First-principles data

Within GAM, a neutral Hf vacancy in Hf2Pt2AlSb (Fdd2) (24-atom cell) (remark: doubtful) is found to have a total magnetization of the cell of 0.009 μ_B.
Within r2SCAN+D3(BJ), a (10-11)-oriented Cu surface (#166) (10.8-Å-thick slab) is found to have a N(E) within ~0.2 eV of EF of 0.287 states/eV per atom.
A nanosheet of ordered SnS1.5Se0.5 (#2) (1-layer-thick film) was studied in PBEsol+D3(BJ) (remark: doubtful), where its directionally averaged hole effective mass (harmonic mean) equals 0.456 m0.
WMo2Cr (#99) was studied in r²SCAN, where its cell volume per atom equals 14.7 Å³/atom.
Hf7Nb12Mo2W7C21 (#146) (far configuration) was studied in HSE06 (remark: doubtful: it includes the strain energy of another functional's geometry), where its energy of the pair relative to the two isolated defects equals 1.014 eV.
Ge(Sn) in AgSn2Sb (#166) (1 in every 14 substituted) was studied in HSE06, where its N(E) within ~0.4 eV of EF equals 0.368 states/eV per atom.
Within HSE06, I(Se) (next to 2 Ca and 4 La) in CaLa3Se4 (#65) (1 in every 16 substituted) (remark: doubtful: it includes the strain energy of another functional's geometry) is found to have an energy of substitution of 2.19 eV.
Within BEEF-vdW, MoN (#194) is found to have a N(E) within ~0.4 eV of EF of 0.451 states/eV per atom.
When Fe3Al (Fm-3m) is measured, the formation enthalpy is -78 kJ/mol (assessed experimental data). Within PBEsol, Fe3Al (#194) is found to have an E_f of -0.17 eV atom⁻¹.
Within PBEsol, Zn(Sn) (site 1 of 2) in TiPt12Sn3 (#123) (1 in every 6 substituted) is found to have an energy of substitution of -0.07 eV.
Within rev-vdW-DF2, Sn6As2PSe6 (#12) is found to have an avg. distance from P to its 6 NNs of 2.804 Å and an avg. distance from As to its 6 NNs of 2.856 Å.
Pb(Al) (site 3 of 4) in TiCo2Ni3Al4 (#99) (1 in every 16 substituted) was studied in AM05, where its N(E) within ~0.4 eV of EF equals 0.691 states/eV per atom.
a (11-20)-oriented BiInF6 surface (#148) (11.7-Å-thick slab) was studied in LDA, where its VBM depth below vacuum equals 8.56 eV.
Vac(Cu)^{×} in FrCuCl3 (#15) (calculated in a cell of 30 atoms) was studied in r2SCAN+D3(BJ), where its calculated maximum bandgap in the neighbourhood of the Fermi energy equals 3.885 eV and its calculated E_LUMO − E_HOMO equals 0.323 eV.
RuIrCu3Al5 (#8) was studied in PBEsol, where its N(E) within ~0.4 eV of EF equals 0.329 states/eV per atom and its mixing enthalpy with respect to C2/m Ir2Cu3Al5 and C2/m Ru2Cu3Al5 equals 2.643 meV per atom.
Within TM, a (010)-oriented HfNiP surface (#62) (5.5-Å-thick slab) is found to have a calculated energy gap of 0.00 eV.
Within PBEsol, Pb(Al) in AgAlSSe (#24) (1 in every 8 substituted) is found to have a calculated maximum bandgap in the neighbourhood of the Fermi energy of 0.742 eV and a calculated E_LUMO − E_HOMO of 0.000 eV.
A nanosheet of ordered Sn0.5Ge0.5Se2 (#10) (2-layer stack) was studied in r2SCAN+D3(BJ), where its electron affinity χ equals 5.71 eV.
Experimentally, bulk GaTaO4 (P2/c) has a band gap of 4.61 eV (powder, diffuse reflectance). a (010)-oriented GaTaO4 surface (#60) (5.8-Å-thick slab) was studied in HISS, where its calculated energy gap equals 6.38 eV.
Within HSE06, a (10-10)-oriented YScSe2 surface (#164) (9.9-Å-thick slab) is found to have a calculated energy gap of 0.00 eV.
The (10-10) surface of Nb6C5N (P-31m) (9.2 Å film) was studied in r²SCAN, where its vacuum work function equals 4.14 eV.
Within PBEsol, NbRh2Zn (#139) is found to have a C13 of 206.4 GPa, a C33 of 311.0 GPa, a C44 of 107.1 GPa, a Hill-averaged Poisson ratio of 0.341, an isotropic aggregate VP of 5.691 km/s and an isotropic aggregate VS of 2.797 km/s.
Within r²SCAN, Nb(Ti) (site 1 of 2) in Ti3Rh2NiGaAl2 (#38) (11.1% Nb doping) is found to have a N(E) within ~0.4 eV of EF of 0.481 states/eV per atom.
Sr2Mg5Si3 (#99) was studied in PBEsol, where its N(E) within ~0.4 eV of EF equals 0.306 states/eV per atom.
Within PET-OMat-S (machine-learned potential), Ru2Co2NiSi10 (#12) (remark: without LO-TO splitting) is found to have a highest-frequency Γ mode without LO–TO splitting of 418 1/cm.
Within r²SCAN, Zn(Si) in Ti2Si (#140) (1 in every 8 substituted) is found to have a cell parameter a of 6.154 Å, a unit-cell parameter c of 4.922 Å, a doped-site bond distance d_avg, averaged over the 10 nearest neighbours of 2.624 Å and a lattice volume change on a per-atom basis of 0.713 %.
Within HSEsol, a (100)-oriented Ti5WGe2Si2 surface (#65) (5.3-Å-thick slab) is found to have a N(E) within ~0.2 eV of EF of 0.479 states/eV per atom.
Within LDA, Al(Ga) (2-fold site) in CoGa5 (#140) (1 in every 20 substituted) is found to have a N(E) within ~0.4 eV of EF of 0.363 states/eV per atom.
HfP2O6F2 (P-3m1) was studied in GW (G0W0@HSE06), where its calculated energy gap equals 8.69 eV.
Within HSE06, a (110)-oriented MnFe4Ni5 surface (#83) (11.7-Å-thick slab) (remark: doubtful: it includes the strain energy of another functional's geometry) is found to have a surface energy per unit area of 2.07 J m⁻².
Experimentally, CeCoGe (P4/nmm) has a = 4.17, c = 6.865 Å (diffraction). Within PBEsol, CeCoGe (#129) is found to have a cell parameter a of 4.096 Å, a unit-cell parameter c of 6.563 Å, a theoretical density of 8.194 g/cm³, a nearest-neighbor distance averaged over all atoms of 2.574 Å and a minimum nearest-neighbour distance of 2.415 Å.
P(C) in Sr2IrAuC (#123) (1 in every 6 substituted) was studied in OFR2, where its N(E) within ~0.4 eV of EF equals 0.352 states/eV per atom.